{"formula": "Mn2Sb2O5", "sg": "P-3m1", "xc": "optB88-vdW", "net magnetization [Bohr magnetons per atom]": 1.11}
{"formula": "In5AlN2Sb4", "sg": "P3m1", "xc": "PET-OMAD-S (machine-learned potential)", "ΔH_f [eV atom⁻¹]": 0.20}
{"formula": "Sn2PbSi5", "sg": "P-42m", "xc": "DFT (LDA)", "minimum optical phonon frequency ω_min at the Γ point (imaginary modes negative) [cm-1]": 59.07}
{"formula": "NiAl", "sg": "Amm2", "case": "Amm2 starting geometry", "xc": "DFT-r2SCAN", "DOS within ~0.2 eV of E_F [states/eV per atom]": 0.476}
{"formula": "BaFeVF7", "sg": "C2", "xc": "PBE+U", "net magnetization [Bohr magnetons per atom]": 0.00}
{"formula": "CdI2-type MgBr2", "case": "(0001)-plane biaxial strain: +0.5%", "xc": "PBE+D3(BJ)", "remark": "without LO-TO splitting", "highest optical phonon frequency at Γ [cm-1]": 299}
{"formula": "CoMgF4", "sg": "Cmmm", "xc": "DFT-PBE", "maximum site-projected spin moment [μ_B]": 2.640}
{"formula": "B2 TiCu", "sg": "Pm-3m", "xc": "DFT-PBE", "net magnetization [Bohr magnetons per atom]": 0.47}
{"formula": "TiAsCl", "sg": "P3m1", "case": "(0001)-plane biaxial strain: +1%", "xc": "PBE+D3(BJ)", "strain energy per atom [meV atom⁻¹]": 0.972, "average of the two in-plane principal stresses (tension taken as positive) [GPa]": 1.210}
{"formula": "ilmenite-type MnSnO3", "case": "under 6 GPa", "xc": "DFT-PBEsol", "maximum site-projected spin moment [μ_B]": 4.283}
{"formula": "ReTiS2Se2", "sg": "P3m1", "case": "under 1.5 GPa", "xc": "DFT (LDA)", "cell volume per atom [A^3/atom]": 18.1}
{"formula": "Na3LiBr4", "sg": "P-43m", "xc": "PW91", "CBM effective mass [m_0]": 0.42}
{"formula": "MnS", "sg": "Cmc21", "case": "sheared by +1.5% between the [100] and [010] axes", "xc": "MACE-MPA-0 (machine-learned potential)", "remark": "doubtful", "strain energy per atom [meV atom⁻¹]": 0.131, "shear component of the stress tensor [GPa]": 0.118}
{"formula": "Mg3B5C", "sg": "Amm2", "xc": "rSCAN", "calculated bandgap [eV]": 0.00}
{"formula": "TaNb3CN3", "sg": "R3m", "xc": "DFT-PBEsol", "DOS within ~0.2 eV of E_F [states/eV per atom]": 0.416}
{"formula": "LuSi2", "sg": "P6/mmm", "case": "+1% biaxial strain in the (0001) plane", "xc": "PBE+D3", "cell volume per atom [A^3/atom]": 17.9, "measured": "unstrained LuSi2 (P6/mmm): volume = 16.31 Å³/atom (diffraction)"}